Calculated properties

Q: What does DFT-PBE give for ordered Ga0.5Al0.5Sb (P3m1, trigonal)?
A: The theoretical maximum bandgap in the neighbourhood of the Fermi energy is 0.456 eV and the theoretical gap between the highest occupied and lowest unoccupied levels is 0.456 eV.

Task: estimate the HSE03 result for zinc-site cadmium (Cd_Zn) in cubic perovskite potassium zinc fluoride (Pm-3m, cubic) (substituted fraction x = 1/8).
Answer: theoretical maximum bandgap in the neighbourhood of the Fermi energy 5.617 eV and theoretical gap between the highest occupied and lowest unoccupied levels 5.617 eV

Task: estimate the RPBE result for a neutral oxygen interstitial defect (O_i) in silicon-I (periodic cell with 54 atoms).
Answer: theoretical maximum bandgap in the neighbourhood of the Fermi energy 0.733 eV and theoretical gap between the highest occupied and lowest unoccupied levels 0.733 eV
When undoped Si (crystalline, Fd-3m) is measured, the band gap is 1.1 eV.

Task: estimate the BLYP result for Ta substituting for Zr in monoclinic ZrO2 (P21/c) (25% Ta).
Answer: theoretical maximum bandgap in the neighbourhood of the Fermi energy 3.407 eV and theoretical gap between the highest occupied and lowest unoccupied levels 0.000 eV
When undoped ZrO2 (P21/c) is measured, the band gap is 5.5 eV.